DFT results

With r2SCAN+rVV10, we obtain for In₄K (space group I4/mmm, tetragonal) (wavelength: 633, thickness: 10) a minimum plasma frequency over polarization directions of 2.61 eV, a second-highest principal plasma energy divided by the highest of 1, a spectral reflectance at 633 nm of 60 %, a −ε1/ε2 at 633 nm of 0.01, a lightness index L* of 83 and a CIE a* of -3. Calculations on rubidium polyphosphate (RbPO₃) (space group Pnma, orthorhombic) with HSE06 hybrid DFT yield a computed band gap of 6.58 eV. With r2SCAN meta-GGA, we obtain for Ge₂Ni₃ (space group R-3m, rhombohedral) (remark: metallic, and in good metals electrons carry most of the heat) a Debye velocity vD of 3.35 km s⁻¹, a max. P-wave velocity VP over all directions of 5.87 km s⁻¹, a minimum acoustic velocity v_min over all propagation directions of 2.80 km s⁻¹, a Zac (polycrystalline) of 46.4 MRayl and an amorphous limit of the lattice thermal conductivity at room temperature from the Cahill model of 1.02 W/m·K. With r2SCAN meta-GGA, we obtain for AlKTe₂ (space group I4/mcm, tetragonal) a density of 4.07 g/cm3, an E_compound − E_competing phases of -68 meV/atom and a cohesive energy of the solid of 3.21 eV per atom. Calculations on CoCs₂O₄Si (space group Cmc2₁, orthorhombic) with r2SCAN+U yield a density of 4.66 g/cm3 and an E_compound − E_competing phases of -28 meV/atom. With r2SCAN+rVV10, we obtain for AsBaCdF (space group P4/nmm, tetragonal) a shear elastic modulus of 29 GPa and a modulus of elasticity in tension of 74 GPa. Calculations on Cu2ZnSiTeS3 (space group Pmn21) with r2SCAN meta-GGA yield an aa component of the lattice thermal conductivity tensor at room temperature (BTE with r2SCAN force constants) of 5.43 W/m·K, a κ_lat,b (300 K, BTE, r2SCAN) of 5.12 W/m·K, a κL along c at room temperature (r2SCAN-BTE) of 6.92 W/m·K, a phonon mean free path at 50% cumulative lattice thermal conductivity at room temperature (BTE, r2SCAN) of 186.1 nm, a lattice contribution to the thermal conductivity at room temperature (directional average, single isotope per element, r2SCAN + BTE) of 5.92 W/m·K and a proportion of heat-carrying phonon scattering due to four-phonon interactions in an r2SCAN BTE calculation at room temperature of 12.8 %. With HSE06 hybrid DFT, we obtain for AuCuS (space group Pbcm, orthorhombic) a computed smallest valence-to-conduction band separation at the same k-point of 2.37 eV. Calculations on ScTiNi2Sn2 (space group R3m) with r2SCAN+rVV10 yield a density of 6.89 g/cm3, an E_compound − E_competing phases of 12 meV/atom, a cohesive energy of the solid of 4.94 eV per atom and an electronic DOS g(EF) of 0.55 per eV per atom. Calculations on a (101)-oriented surface of BiF₄Li (space group I4₁/a, tetragonal) with r2SCAN meta-GGA yield a surface energy of 0.43 J m-2. Calculations on B20 cobalt monogermanide (space group P2₁3, cubic) with r2SCAN meta-GGA (remark: the magnetic order is undecided) yield a max. atomic moment of 0.50 μB, a Js of 0.00 T, an abs(P(EF)) of 0.00 % and an energy advantage of parallel spin alignment over the best alternative arrangement of -3 meV per magnetic atom. With r2SCAN meta-GGA, we obtain for A15 trimolybdenum silicide (space group Pm-3n, cubic) a formation energy per atom of -0.33 eV per atom. Experiment gives it a formation enthalpy of -125 kJ/mol (give or take 0.016, at 298 K, by combustion calorimetry). With r2SCAN+rVV10, we obtain for lead bromide hydroxide (Pb(OH)Br) (space group C2/m, monoclinic) an atomic volume of 18.8 A^3/atom. Calculations on Ni₃O₄ (space group Cmmm, orthorhombic) with r2SCAN+U yield a max. atomic moment of 1.66 μB, a Js of 0.00 T and an energy advantage of parallel spin alignment over the best alternative arrangement of -105 meV per magnetic atom. Calculations on Al₂SeSi (space group I-42d, tetragonal) with Boltzmann equation in r2SCAN yield an off-diagonal fraction κOD/κL at room temperature (BTE, r2SCAN) of 0.79 %, a max-to-min anisotropy ratio of the phonon thermal conductivity at room temperature from r²SCAN BTE calculations of 1.06, a lowest directional κL at room temperature (r2SCAN, phonon BTE) of 17.42 W/m·K, an average relative linewidth ⟨Γ/ω⟩ at room temperature from the r2SCAN phonon Boltzmann equation of 0.77 % and an average κL (r2SCAN, 300 K) of 18.1 W/m·K. With HSE06 hybrid DFT, we obtain for Cu₂RbSe₄Ta (space group Ama2, orthorhombic) a computed band gap of 2.64 eV. With r2SCAN meta-GGA, we obtain for BeLu₂O₄ (space group Pnma, orthorhombic) a high-frequency dielectric constant ε∞ (r2SCAN) of 3.60. Calculations on Sr2Cu2CoO2Se2 (space group I4/mmm) (gap: HSE06, wavelength: 193, thickness: 500) with r2SCAN+rVV10 with independent particles and HSE06's gap, at long wavelengths yield a n(0) (IPA) of 2.52 and a static birefringence Δn (IPA) of 0.023. Calculations on V2SnC MAX phase (space group P63/mmc) with r2SCAN meta-GGA yield a shear elastic modulus of 82 GPa and a modulus of elasticity in tension of 204 GPa. With r2SCAN+rVV10, we obtain for La₂PbTe₄ (space group C2/m, monoclinic) an aa component of the lattice thermal conductivity tensor at room temperature (BTE with r2SCAN force constants) of 0.73 W/m·K, a κ_lat,b (300 K, BTE, r2SCAN) of 1.22 W/m·K, a κL along c at room temperature (r2SCAN-BTE) of 0.80 W/m·K, a phonon mean free path at 50% cumulative lattice thermal conductivity at room temperature (BTE, r2SCAN) of 23.2 nm, a lattice contribution to the thermal conductivity at room temperature (directional average, single isotope per element, r2SCAN + BTE) of 0.95 W/m·K and a proportion of heat-carrying phonon scattering due to four-phonon interactions in an r2SCAN BTE calculation at room temperature of 9.1 %. With G₀W₀@r2SCAN, we obtain for AuIn₃Pd₄ (space group P4/mmm, tetragonal) an excited-electron lifetime at 2 eV from one-shot GW of 13.0 fs, a G0W0 electron inelastic mean free path at 2 eV of 13.9 nm, a G0W0 electron inelastic mean free path at 5 eV of 3.6 nm, a quasihole lifetime at 2 eV from one-shot GW of 10.8 fs and an inelastic mean free path (IMFP) of 2 eV holes from G₀W₀ of 2.3 nm. With r2SCAN meta-GGA, we obtain for Al₃C₃Zr (space group P6₃/mmc, hexagonal) a density of 4.24 g/cm3, an E_compound − E_competing phases of 26 meV/atom, a cohesive energy of the solid of 6.06 eV per atom and an electronic DOS g(EF) of 0.13 per eV per atom. Calculations on Fe₂Si₂U (space group I4/mmm, tetragonal) with r2SCAN meta-GGA yield a second-highest principal plasma energy divided by the highest of 0.79, a flat-surface absorptance averaged over the solar spectrum of 46 %, a luminous transmittance in daylight (10 nm film) of 26 %, a −ε1/ε2 at 633 nm of 0.00, a spectral reflectance at 633 nm of 51 % and a ΔR between polarizations at 633 nm of 8 points. Calculations on Y3Ni4Ga4 (space group I-43m) with r2SCAN meta-GGA yield an atomic volume of 17.5 A^3/atom. With HSE06 hybrid DFT, we obtain for BeO₃Sr₂ (space group Cmce, orthorhombic) a computed smallest valence-to-conduction band separation at the same k-point of 5.63 eV and a computed band gap in the presence of spin-orbit coupling of 5.50 eV. Calculations on MoScSi (space group P-62m, hexagonal) with r2SCAN meta-GGA yield an atomic volume of 16.8 A^3/atom. With r2SCAN meta-GGA, we obtain for GaSiTe (space group R-3m, rhombohedral) a net magnetic moment μ of 0.00 μB/atom. Calculations on ordered In₀.₇₅Al₀.₂₅P (space group I-42m, tetragonal) (temperature: 300) with Boltzmann equation in r2SCAN yield an orientation-averaged phonon thermal conductivity at room temperature from r²SCAN Boltzmann transport calculations of 35.03 W/m·K, a lowest directional κL at room temperature (r2SCAN, phonon BTE) of 33.77 W/m·K, a max-to-min anisotropy ratio of the phonon thermal conductivity at room temperature from r²SCAN BTE calculations of 1.06, an average relative linewidth ⟨Γ/ω⟩ at room temperature from the r2SCAN phonon Boltzmann equation of 0.56 % and an off-diagonal fraction κOD/κL at room temperature (BTE, r2SCAN) of 0.15 %. Calculations on LiSmSe2 (space group R-3m) with r2SCAN meta-GGA (remark: 4f moments left out) yield a net magnetic moment μ of 0.00 μB/atom. With r2SCAN, on the structure from r2SCANh, of the electrons alone, at long wavelengths, we obtain for double perovskite tricalcium tungstate an index of refraction computed with r²SCAN of 2.009 and a r2SCAN birefringence of 0.038. Calculations on Fe3GaSi2 (space group P-3m1) with Meep, on r2SCAN yield a polarization extinction ratio (PER) of the wire grid at 365 nm of 23.6 dB and a wire-grid polarizer transmittance at 365 nm of 65 %. Calculations on La₇Rh₅ (space group Cm, monoclinic) with r2SCAN meta-GGA yield a formation energy per atom of -0.67 eV per atom.